According to PBEsol, Heusler Co2TaAl has a net magnetic moment μ of 0.49 Bohr magnetons per atom. In experiments on it, the saturation moment per atom is 0.375 μB.
According to r2SCAN, Nb2Fe (Imma) has a calculated VBM–CBM gap of 0.00 eV.
According to r2SCAN, NbO(AsO4) (P4/n, #85) has a crystallographic density Dx of 4.67 g/cm³, a decomposition energy (negative if stable) of -46 meV atom⁻¹ and an E_coh per atom of 5.43 eV atom⁻¹.
According to r2SCAN+rVV10, ScAs3Se6 (Cm, #8) has a formation energy from the elements of -0.58 eV atom⁻¹.
At the r2SCAN level, MnInGaAlO6 (P1, #1) shows a net magnetic moment μ of 0.00 Bohr magnetons per atom.
According to r2SCAN+U, MoOF (Pmn21) has a crystallographic density Dx of 5.58 g/cm³ and a decomposition energy (negative if stable) of 46 meV atom⁻¹.
At the r2SCAN+rVV10 level, LuAg3Br6 (C2/c, #15) shows a cell volume per atom of 28.3 Å³ per atom.
According to PBEsol, Ta2OsSi (P42/n, #86) has a net magnetic moment μ of 0.00 Bohr magnetons per atom.
At the r2SCAN level, SrW4Ge (I4/mmm) shows a formation energy from the elements of 0.05 eV atom⁻¹.
According to derived from the RPA on the spins' coupling (on r2SCAN+U's orbitals), Fe7(BF4)F20 (P1, #1) has an absolute total-energy difference between ferromagnetic order and the most favorable alternative spin ordering in the random-phase approximation of 86 meV per magnetic atom.
At the r2SCAN+U level, PbLa3W4O14 (C2/m, #12) shows a formation energy from the elements of -2.64 eV atom⁻¹.
According to r2SCAN, a (100)-oriented rock-salt titanium(III) nitride surface has a γ_surf of 1.52 J/m^2.